Simulation summary

Task: estimate the GGA-PBE result for VNbO4 (Cmmm) (+3.6% biaxial strain in the (001) plane, other dimensions held).
Answer: magnetic moment 0.3 μB per atom

Task: estimate the PET-OMAD-S (machine-learned potential) result for ordered Sc₀.₁₂₅Al₀.₈₇₅N (Cm, #8).
Answer: volume 11 Å³ per atom

Q: What does GGA-PBEsol give for ordered Zr₀.₇₅Hf₀.₂₅O₂ (P4̄m2, #115) (+2.25% isotropic strain within the (001) plane)?
A: The volume is 11 Å³ per atom.

Task: estimate the PET-OMat-S (machine-learned potential) result for CoAl (cobalt monoaluminide) (R3̄m, #166) (+1% isotropic strain within the (0001) plane).
Answer: volume 13 Å³ per atom

Q: What does SevenNet-0 (machine-learned potential) give for a two-dimensional (2D) nanosheet of HfSe₂ (hafnium(IV) selenide)?
A: The formation energy is -1.4 eV per atom.

Q: What does PBE+U give for GdIrIn4 (P21/m)?
A: The formation energy is -0.4 eV per atom.

Task: estimate the HSE06@PBE result for rock salt lithium chloride.
Answer: calculated band gap 7.9 eV
When it is measured, the band gap is 9.5 eV (NaCl structure, approximate value).

Q: What does LDA give for BaO (P4/nmm)?
A: The hole mass (harmonic mean over directions) is 1.550 m_e.

Task: estimate the GGA-PBE result for filled skutterudite LaRu₄As₁₂.
Answer: shear modulus (Hill average) 72.76 GPa, Young's modulus (Hill average) 182.3 GPa, elastic constant C11 232.6 GPa, elastic constant C12 68.14 GPa, elastic constant C44 67.06 GPa and Poisson's ratio (Hill average) 0.253

Task: estimate the PBE+U result for Sr3VO5 (I4/mcm).
Answer: largest spin moment on one atom 0.950 μB

Q: What does r²SCAN give for Sr2TiNbO6 (P4/mmm)?
A: The volume is 13 Å³ per atom.

Task: estimate the LDA result for a two-dimensional (2D) nanosheet of PbPTe₃ (remark: doubtful: it includes the strain energy of another functional's geometry).
Answer: formation energy 0.0 eV per atom

Task: estimate the MACE-MPA-0 (machine-learned potential) result for Mn₂Fe₃Pt₄Ni₃ (Amm2, #38) (ε_[001] = -3%, uniaxial).
Answer: energy relative to the unstrained cell 10.81 meV/atom and uniaxial stress, positive in tension -9.220 GPa

Task: estimate the GGA-PBE result for ordered SnS₀.₅Se₀.₅ (Pmm2, #25) (ε_[001] = -1.5%, uniaxial).
Answer: energy relative to the unstrained cell 0.749 meV/atom and uniaxial stress, positive in tension -0.591 GPa

Task: estimate the PET-OMat-S (machine-learned potential) result for rutile niobium(IV) oxide (P4₂/mnm, #136) (pressure: 6 GPa).
Answer: volume 12 Å³ per atom
In experiments on NbO2 (I41/a) at ambient pressure, the volume is 11.72 Å³/atom (diffraction).

Task: estimate the PBE+D3(BJ) result for CsCl-type lithium auride (Pm3̄m, #221).
Answer: volume 14 Å³ per atom